BiAlMn<sub>2</sub> (Pmn2<sub>1</sub>) | LAK | net moment 1.79 μB/atom
Mg2SSe (R-3m), +1.2% biaxial strain in the (11-20) plane | mBJ | hole mass (harmonic mean over directions) 0.509 m_e
CSiO<sub>4</sub> (I-4) | PBE | hole mass (harmonic mean over directions) 3.760 m_e
Sn<sub>2</sub>TiZrS<sub>8</sub> (P2/m) | PBEsol (remark: doubtful: it includes the strain energy of another functional's geometry) | energy of formation -0.89 eV/atom
BN (F-43m), P = 4.5 GPa | PBE | computed band gap 4.46 eV; vs experimental value: BN (zinc blende, F-43m) at ambient pressure: band gap = 6.36 eV (8 K, luminescence excitation spectroscopy)
Hf<sub>2</sub>CN (R-3m) | PET-OMat-S (machine-learned potential) | energy of formation -1.47 eV/atom
PbSi<sub>5</sub> (P3m1), [0001] axis strained uniaxially by -2.4% | MACE-MPA-0 (machine-learned potential) | volume 23.2 Å³/atom
HfSnTe2Se2 (C2) | GLLB-SC | hole mass (harmonic mean over directions) 0.725 m_e
FeCuS<sub>2</sub>O<sub>8</sub> (C2/m) | PBE (remark: doubtful: it includes the strain energy of another functional's geometry) | energy of formation -1.10 eV/atom
Sn<sub>3</sub>GeS<sub>2</sub>Se<sub>6</sub> (P-3m1), under biaxial strain of -1.6% in the (0001) plane | PBE+D3(BJ) | lattice constant a 3.682 Å | lattice constant c 24.09 Å | density 5.674 g/cm³ | mean distance to the nearest neighbour 2.640 Å | shortest distance from Se to its first shell of neighbours 2.595 Å | longest distance from Se to its first shell of neighbours 2.690 Å
α-K<sub>2</sub>CO<sub>3</sub> (P6<sub>3</sub>/mmc), [0001] axis strained uniaxially by +3% | SevenNet-0+D3(BJ) (machine-learned potential) | volume 16.8 Å³/atom; vs experimental value: unstrained K2CO3 (P21/c): volume = 15.66 Å³/atom (diffraction)
Pb3HgTe4 (R3m) | SevenNet-0 (machine-learned potential) (remark: without LO-TO splitting) | top optical phonon 127 cm-1